Calculated properties

1. tetragonal La2CoO4 (I4/mmm), +2% biaxial strain in the (110) plane: MACE-MPA-0 (machine-learned potential) E(ε) − E(0) 6.972 meV per atom, mean in-plane normal stress in the tension-positive convention 3.990 GPa
2. HfNF (#216): vdW-DF-C09 atomic volume 11.3 Å^3/atom
3. PbHgSSe (P4/mmm): AM05 D(E) averaged from about 0.2 eV below to about 0.2 eV above E_F 0.298 states/eV per atom, avg. Fermi velocity v_F 6.080 10⁵ m/s
4. MgPbO2 (P4mm): DFT-PBEsol m_h* (harmonic average over directions) 1.429 m_0
5. B1 InN, using the ZrN cell parameters: DFT-r2SCAN incompressibility 231 GPa; vs experiment: unstrained InN (rocksalt, Fm-3m): bulk modulus = 170 GPa
6. InAlPAs (#156): DFT-PBEsol (remark: without LO-TO splitting) highest optical phonon frequency at Γ 407 cm⁻¹
7. GaAlAs2 (#156), using the GaAlP2 cell parameters: DFT (LDA) m_h* (harmonic average over directions) 0.232 m_0
8. PbSnO2, sheet: LAK (remark: doubtful) VBM depth below vacuum 5.96 eV
9. Zr3TiSe8 (#25): SevenNet-0 (machine-learned potential) (remark: doubtful: it relaxed to a cell whose proportions differ from the given one's by over 8%) lowest q = 0 optical phonon frequency ν_opt (minus sign if imaginary) 29.26 cm⁻¹
10. NbSe2, two-dimensional (2D) nanosheet, uniaxial strain of +1.2% in the sheet plane, transverse to the shortest primitive vector: DFT-PBEsol D(E) averaged from about 0.2 eV below to about 0.2 eV above E_F 0.871 states/eV per atom, E(ε) − E(0) 0.981 meV per atom, σ_2D (uniaxial, tensile positive) 0.964 N/m
11. TaNbO5 (#12), 4 GPa: DFT-r2SCAN length of lattice vector a 7.633 Å, unit cell dimension b 7.684 Å, lattice constant c 6.790 Å, volumetric mass density 6.170 g/cm^3, avg. NN distance r_NN 1.916 Å, shortest O–neighbor distance in the first coordination shell 1.877 Å
12. YNbO4 (#115), 15 GPa: DFT-PBEsol calculated smallest direct gap 2.146 eV; vs experiment: YNbO4 (C2/c) at ambient pressure: optical gap = 4.3 eV (luminescence excitation spectrum)
13. InGaAl2As3Sb (#4), 1.5 GPa: PW91 atomic volume 26.1 Å^3/atom
14. WSeTe, two-dimensional (2D) nanosheet: RPBE (remark: doubtful) VBM depth below vacuum 4.50 eV
15. CsLuTi2O6 (#38): DFT-PBE lowest q = 0 optical phonon frequency ν_opt (minus sign if imaginary) 17.05 cm⁻¹
16. MnAu2 (I4/mmm), -1.5% biaxial strain in the (001) plane: DFT-PBEsol D(E) averaged from about 0.2 eV below to about 0.2 eV above E_F 0.303 states/eV per atom, avg. Fermi velocity v_F 8.344 10⁵ m/s, spin polarisation of the electronic states near the Fermi level 1.14 %, largest local spin magnetic moment μ_spin 3.703 μ_B, E(ε) − E(0) 3.345 meV per atom, mean in-plane normal stress in the tension-positive convention -2.089 GPa; vs experiment: unstrained MnAu2 (CaC2 type, I4/mmm): ordered moment = 3 μB (for Mn)
17. Pd (Fm-3m): DFT-PBE atomic volume 15.4 Å^3/atom; vs experiment: volume = 14.75 Å³/atom (diffraction)
18. Ca2TiTaO6 (#87): DFT-PBEsol volumetric mass density 5.742 g/cm^3, avg. NN distance r_NN 2.068 Å, length of lattice vector a 5.444 Å, lattice constant c 7.903 Å, average of the 6 shortest interatomic distances from the Ti site 1.972 Å
19. Nb3ZrO8 (#65), ε_biax = +1.2% in the (010) plane: DFT-PBEsol atomic volume 10.4 Å^3/atom
20. NbHfC2 (#166): SevenNet-l3i5 (machine-learned potential) atomic volume 11.9 Å^3/atom
21. SnGeTe2 (#8), ε_biax = -1.5% in the (100) plane: DFT-r2SCAN calculated smallest direct gap 0.274 eV
22. Ru3Ga2Sb2 (#12): DFT-PBE formation energy from the elements -0.09 eV atom⁻¹
23. Li3Fe3PdO8 (#166), under biaxial strain of +1.6% in the (0001) plane, other dimensions fixed: DFT (LDA) D(E) averaged from about 0.4 eV below to about 0.4 eV above E_F 0.606 states/eV per atom, spin polarisation of the electronic states near the Fermi level -10.06 %, largest local spin magnetic moment μ_spin 3.824 μ_B
24. AgNa7O4 (R-3m): DFT-PBEsol (remark: without LO-TO splitting) highest optical phonon frequency at Γ 507 cm⁻¹
25. Ta2O5 (Cmmm), +2.25% biaxial strain in the (001) plane, other dimensions held: PET-MAD-S 1.6 (machine-learned potential) lowest q = 0 optical phonon frequency ν_opt (minus sign if imaginary) -108.6 cm⁻¹
26. TiMo (#65): DFT-PBE atomic volume 15.9 Å^3/atom
27. InS (#187): DFT (LDA) lowest q = 0 optical phonon frequency ν_opt (minus sign if imaginary) 23.81 cm⁻¹
28. Fe2Co2Pt (#107), using the Fe2Co2Ni cell parameters: rSCAN calculated bandgap energy 0.00 eV
29. Sc3InN4 (#12): SevenNet-l3i5 (machine-learned potential) atomic volume 11.9 Å^3/atom
30. InAl5Sb6 (#157): DFT-PBE (remark: without LO-TO splitting) highest optical phonon frequency at Γ 304 cm⁻¹
31. TiNiAl2 (Pmc21): DFT-PBEsol volumetric mass density 4.745 g/cm^3, avg. NN distance r_NN 2.618 Å, length of lattice vector a 4.312 Å, unit cell dimension b 5.440 Å, lattice constant c 4.789 Å, average of the 12 shortest interatomic distances from the Ni site 2.694 Å
32. 4H-Ge (#194): DFT-PBE atomic volume 23.9 Å^3/atom; vs experiment: Ge (Fd-3m): volume = 22.63 Å³/atom (298 K, diffraction)